When a neutral C vacancy (site 4 of 5) in rhombohedral ZrHfAl4C5 (#160) (33-atom supercell, referenced to the pure elements) is calculated with PET-OMAD-S (machine-learned potential), the E_form is 0.29 eV.

We ran HSE06@PBE on cubic KCsS (#216) and found that its calculated E_g^dir is 3.625 eV.

We ran PBE on hexagonal PdMnGe (10-10) (#189) (film thickness 4.0 Å) and found that its magnetic moment per atom is 1.33 μB/atom.

When Fe on the Mo site (next to 6 Se) in trigonal MoNbSSe3 (#156) (1 of 6 replaced) is calculated with rev-vdW-DF2, the average DOS within approximately ±0.4 eV of the Fermi level is 0.516 states/eV per atom, the DOS spin polarization near E_F is 8.94 %, the net spin magnetization integrated over the cell is 1.109 μ_B and the maximum local spin moment is 1.033 μ_B.

When Se on the S site (next to 3 Cd and 1 Hg) in hexagonal ordered Hg0.5Cd0.5S (#186) (1 of 16 replaced) is calculated with PBEsol, the energy of substitution is 0.12 eV.

When orthorhombic VTiSi4 (#22) is calculated with WC, the average DOS within approximately ±0.4 eV of the Fermi level is 0.356 states/eV per atom.

We ran PBEsol on rock-salt yttrium arsenide (001) (film thickness 17.5 Å) and found that its vacuum work function is 4.33 eV.

We ran MACE-MPA-0+D3(BJ) (machine-learned potential) on monoclinic ZnBe3STe2Se (#8) and found that its modulus of rigidity (Hill average) is 36.01 GPa, its Young's modulus (Voigt–Reuss–Hill average) is 92.59 GPa, its largest normal-mode wavenumber at the simulation cell's Brillouin-zone center is 551.4 cm-1 and its excess enthalpy over a mechanical mixture of R3m Be3ZnSSe3 and R3m Be3ZnSTe3 is 29.48 meV per atom.

We ran r2SCAN on N on the B site (site 1 of 2) in hexagonal Sc3YB8 (#191) (1 of 16 replaced) and found that its average DOS within approximately ±0.4 eV of the Fermi level is 0.259 states/eV per atom.

When monoclinic AlIn2PAs2 (010) (#8) (film thickness 6.3 Å) is calculated with PBE0@PBE, the ionization energy is 5.96 eV.

When monoclinic ordered In0.5Ga0.25Al0.25P (010) (#8) (film thickness 10.0 Å) is calculated with PBEsol, the calculated E_g^dir is 1.635 eV.

When a neutral Zr vacancy in ZrSe3 (P21/m) (32-atom cell) is calculated with r2SCAN, the average DOS within approximately ±0.4 eV of the Fermi level is 0.302 states/eV per atom.

We ran optB86b-vdW on monoclinic MoSeTe (#12) (remark: doubtful: it includes the strain energy of another functional's geometry) and found that its heat of formation is -0.46 eV atom⁻¹.

We ran PET-MAD-S 1.6 (machine-learned potential) on rhombohedral AlInZnS4 (11-20) (#160) (film thickness 7.9 Å) and found that its surface energy γ is 0.43 J m-2.

When a neutral Lu vacancy in fluorite-type LuH2 (Fm-3m) (24-atom cell, Lu-rich) is calculated with PBE, the E_form is 3.15 eV.

When tetragonal bismuth oxyselenide (101) (#139) (film thickness 7.5 Å) is calculated with PBE, the surface energy γ is 0.33 J m-2.

We ran LDA on trigonal GeBrI (#156) and found that its V/N is 30.3 Å³ per atom.

We ran SevenNet-0 (machine-learned potential) on F on the O site (3-fold site) in orthorhombic ordered Zr0.75Ti0.25O2 (#42) (1 of 16 replaced) and found that its energy of substitution is -0.12 eV.

When Ge on the P site (site 3 of 3) in monoclinic ordered GaP0.5As0.5 (#5) (1 of 9 replaced) is calculated with PBEsol (remark: doubtful: it includes the strain energy of another functional's geometry), the energy of substitution is 1.34 eV.

We ran r2SCAN on a neutral As vacancy in In2AsSb (P-4m2) (32-atom cell, from the pure elements) and found that its E_form is 2.96 eV.

We ran PET-MAD-S 1.6+D3(BJ) (machine-learned potential) on a 2D sheet of monoclinic BiSbTe3 (#8) (1-layer) and found that its heat of formation is -0.15 eV atom⁻¹.

We ran PBEsol on SbSI (P21/m) and found that its V/N is 32.2 Å³ per atom. In experiments on SbSI (Pnma), the volume is 29.73 Å³/atom (diffraction).

When a 2D sheet of monoclinic SnHfS4 (#12) (1-layer) is calculated with PBE, the electron affinity χ is 6.28 eV.

We ran RPBE+D3 on wurtzite gallium(III) phosphide (11-20) (#186) (film thickness 7.7 Å) and found that its ionization energy is 5.50 eV. In the lab, GaP (F-43m) shows an ionisation energy of 6.01 eV.